DFT results

formula	symmetry	case	functional	remark	result	observed
cinnabar-type mercuric selenide	-	-	DFT (r2SCAN)	without LO-TO splitting	ω_max(Γ) 226 1/cm	HgSe (F-43m): highest zone-centre phonon 133 cm⁻¹ (90 K, Raman scattering)
NaAg3Br3I	P4/mmm	-	PBE0	-	B_0 32 GPa	-
cubic Cs2AgRhCl6	Fm-3m	-	DFT (PBEsol)	-	harmonic mean of the directional hole effective masses 2.795 m0; G_VRH 15.21 GPa; polycrystalline Young's modulus (Hill) 40.29 GPa; stiffness matrix element C11 57.63 GPa; stiffness matrix element C12 28.51 GPa	-
tetragonal NbRh2Al	P4/mmm	at the lattice parameters of MoRh2Al	DFT (PBEsol)	-	bulk resistivity at room temperature 9 μΩ cm	-
rhombohedral SrCaBi2O6	R3	-	PBEsol+D3(BJ)	-	theoretical bandgap energy 2.1 eV	-
monoclinic PdTeO3	P21/m	-1% equibiaxial strain in (001)	r2SCAN+rVV10	-	min. optical phonon freq. at Γ (imag. as negative) 86.49 1/cm	-
ZrCoNiSi2	I-4m2	-	HISS	-	electronic density of states near the Fermi level (within about 0.2 eV) 0.225 states/eV per atom; spin polarisation in the vicinity of the Fermi level 15.95 %; max. atomic spin moment m_s 1.612 Bohr magnetons	-
monoclinic Sr2ThLi2Te5	C2/m	-	r2SCAN+SOC	-	formation enthalpy -1.6 eV atom⁻¹	-